First-principles data

## Ga7AlP3As5 [Cm], -3% uniaxial strain parallel to [001]
GFN1-xTB (tight binding) results
average volume per atom: 23 A^3/atom

## SrRuO3 [Imma], -3% equibiaxial strain in (001)
PBEsol results
average volume per atom: 12 A^3/atom
lab value: unstrained SrRuO3 (Pnma): volume 12.08 Å³/atom (diffraction)